According to r2SCAN+D3(BJ), MgSnO3 in P21/m ((001)-plane biaxial strain: +3%, cell clamped out of plane) (remark: without LO-TO splitting) has a highest zone-center phonon frequency of 729 cm-1.

At the r2SCAN level, Ru2Rh4In5Ga in I4mm (uniaxial strain ε = +1% along [110]) (remark: without LO-TO splitting) shows a highest zone-center phonon frequency of 232 cm-1.

At the LDA level, RuPdP in F-43m (remark: without LO-TO splitting) shows a highest zone-center phonon frequency of 343 cm-1.

According to r2SCAN+D3(BJ)-ATM, Ba2ZnO2Br2 in C2/m (remark: without LO-TO splitting) has a highest zone-center phonon frequency of 694 cm-1.

At the MACE-MPA-0 (machine-learned potential) level, FeGa in Cmcm (remark: not the ground state; doubtful: it relaxed to a cell whose proportions differ from the given one's by over 8%; without LO-TO splitting) shows a highest zone-center phonon frequency of 261 cm-1.

At the PET-OMat-S (machine-learned potential) level, Cu2InMnSe4 in I-42m (remark: without LO-TO splitting) shows a highest zone-center phonon frequency of 240 cm-1.

At the PBEsol level, Ba2TeH2 in P-3m1 (at 8 GPa) (remark: without LO-TO splitting) shows a highest zone-center phonon frequency of 846 cm-1.

At the MACE-MPA-0 (machine-learned potential) level, BAl4As5 in I-4 (remark: without LO-TO splitting) shows a highest zone-center phonon frequency of 426 cm-1.

According to HSE06, MgO2 in Pa-3 (+3% strain along the [001] axis, no transverse cell relaxation) (remark: without LO-TO splitting) has a highest zone-center phonon frequency of 966 cm-1.

According to r2SCAN, Ti4N3 in Cmmm (uniaxial strain ε = -0.75% along [010]) (remark: without LO-TO splitting) has a highest zone-center phonon frequency of 632 cm-1.

According to HSEsol, LaEuPo2 in P4/mmm (remark: without LO-TO splitting) has a highest zone-center phonon frequency of 129 cm-1.

At the r2SCAN+D3(BJ) level, Ga2SeS in P3m1 (+1% uniaxial strain along [1-100]) (remark: without LO-TO splitting) shows a highest zone-center phonon frequency of 341 cm-1. Experiment gives unstrained GaSe0.5S0.5 (alloy, layered hexagonal, P63/mmc) a highest zone-centre phonon of 340 cm⁻¹ (Raman spectroscopy).

At the PBEsol level, AgRbBi2S4 in C2 (remark: without LO-TO splitting) shows a highest zone-center phonon frequency of 297 cm-1.

At the r2SCAN level, WC-type ZrSe (remark: without LO-TO splitting) shows a highest zone-center phonon frequency of 235 cm-1.

According to HSE06, Cs2KIrH6 in Fm-3m (remark: without LO-TO splitting) has a highest zone-center phonon frequency of 1998 cm-1.

According to PET-OMAD-S+D3(BJ) (machine-learned potential), Cs2TlCl3 in Immm (+0.75% (001) biaxial strain) (remark: without LO-TO splitting) has a highest zone-center phonon frequency of 136 cm-1.